## KCaI2Br [Cmcm]
SCAN results
remark: doubtful: it includes the strain energy of another functional's geometry
energy of mixing from KCaBr3 and KCaI3 in the Cmcm structure: -3.268 meV/atom

## monoclinic In2CaSi2 [C2/m]
PBEsol results
lattice constant a: 7.566 Å
lattice constant b: 4.387 Å
lattice constant c: 7.124 Å
density: 4.577 g/cm³
mean distance to the nearest neighbour: 2.732 Å
mean distance from Si to its 7 nearest neighbours: 2.859 Å

## tetragonal AlCuNb [P4/nmm]
MACE-MPA-0 (machine-learned potential) results
formation energy: -0.12 eV per atom

## Ti3Si4C7 [R3m], -2% biaxial strain in the (10-10) plane
BEEF-vdW results
energy relative to the unstrained cell: 12.29 meV/atom
mean in-plane stress, positive in tension: -8.578 GPa

## trigonal InSrCsCl6 [P312]
optB88-vdW results
remark: without LO-TO splitting
highest zone-center phonon: 250 cm⁻¹

## rhombohedral AlNaS2 [R-3m], on the lattice of AgAlS2
HSE06 results
theoretical smallest direct gap: 2.726 eV

## orthorhombic Ga2Al3PAs4 [Imm2]
PBEsol results
remark: without LO-TO splitting
highest zone-center phonon: 415 cm⁻¹

## tetragonal Sr2SeF2 [I4/mmm]
PBEsol results
long-wavelength refractive index (mean over directions): 2.026
birefringence (extraordinary less ordinary index): -0.216

## MgTe [F-43m]
HSE06 results
theoretical band gap: 3.26 eV
observed: band gap 3.6 eV

## Ba2SrO3 [Immm]
PBEsol results
long-wavelength refractive index (mean over directions): 2.046

## rhombohedral Ge7S5SeTe [R3m]
r2SCAN results
remark: doubtful: it relaxed to a cell whose proportions differ from the given one's by over 8%; without LO-TO splitting
highest zone-center phonon: 281 cm⁻¹

## cubic CuAuBa2 [Fm-3m], on the lattice of Ca2AuCu
HSE06 results
remark: without LO-TO splitting
highest zone-center phonon: 136 cm⁻¹

## tetragonal Sr2SSe [P4/mmm]
PBEsol results
formation energy: -2.13 eV per atom

## orthorhombic NbSi2 [Cmcm]
HSE06 results
remark: without LO-TO splitting
highest zone-center phonon: 446 cm⁻¹

## hexagonal Zn4HfAl [P6/mmm]
PET-OMAD-S (machine-learned potential) results
formation energy: -0.18 eV per atom

## rhombohedral YB [R-3m]
PBEsol results
remark: without LO-TO splitting
highest zone-center phonon: 676 cm⁻¹